DFT results

We ran HSE06@PBE on a 2D slab of In2Sb2Se3Te3 (Cm) (2L) and found that its E_vac − E_VBM is 5.50 eV. When a sheet of HfSe2 (P63/mmc) (1 layer) is calculated with DFT (LDA), the conduction band minimum below the vacuum level is 5.78 eV. We ran MACE-MPA-0+D3(BJ) (machine-learned potential) on bismuth orthoniobate (P2/c) (remark: without LO-TO splitting) and found that its highest Γ-point phonon frequency is 733 cm^-1. In experiments on BiNbO4 (Pnna), the highest zone-centre phonon is 894 cm⁻¹ (powder, Raman scattering at room temperature). We ran DFT-PBE on PtFe6Ge (P4/mmm) and found that its unit cell dimension a is 3.766 Å, its c-axis lattice parameter is 7.035 Å, its ρ_calc is 10.03 g/cm3, its average nearest-neighbor distance ⟨d_NN⟩ is 2.556 Å and its mean Ge–neighbor distance (12 nearest neighbors) is 2.578 Å. When a 2D slab of PtSnS2Se2 (Pm) (2L) is calculated with SevenNet-l3i5+D3(BJ) (machine-learned potential), the energy of cleavage is 0.48 J/m^2. When a sheet of Ga2TeSe (R3m) (1 layer) is calculated with vdW-DF2 (remark: doubtful: it includes the strain energy of another functional's geometry), the ΔH_f is -0.36 eV/atom. When La8O8TeSSe2 (C2/m) is calculated with DFT-PBEsol, the m_h* (harmonic average over directions) is 0.813 m_0 and the mixing enthalpy with respect to P2/m La4O4SSe and P2/m La4O4TeSe is 10.61 meV/atom. We ran DFT (LDA) on a (100)-oriented tetragonal hafnium dioxide surface (film thickness 3.5 Å) and found that its conduction band minimum below the vacuum level is 2.58 eV. Measurements on HfO2 (phase not stated) find an electron affinity of 2.7 eV. When a bismuth-on-nickel substitution (Bi(Ni)) in NiMnF4 (Cmmm) (site fraction 1/4) is calculated with DFT-r2SCAN (remark: doubtful: it includes the strain energy of another functional's geometry), the substitution energy is 1.92 eV. We ran PW91 on a bismuth-on-sulfur substitution (Bi(S)) (site 2 of 2) in Mg3S2Se (P3m1) (site fraction 1/8) (remark: doubtful: the moment doesn't fit the electron count, so bands are partly filled on this k-mesh) and found that its cell spin magnetic moment is 0.778 Bohr magnetons and its maximum local spin moment is 0.439 Bohr magnetons. We ran DFT-PBEsol on a (101)-oriented ThCr2Si2-type Co2LaP2 surface (film thickness 3.5 Å) and found that its specific surface energy is 1.57 J/m^2. We ran PBE+D3(BJ) on ZnCdGeO4 (Pmma) and found that its ΔH_f is -1.41 eV/atom.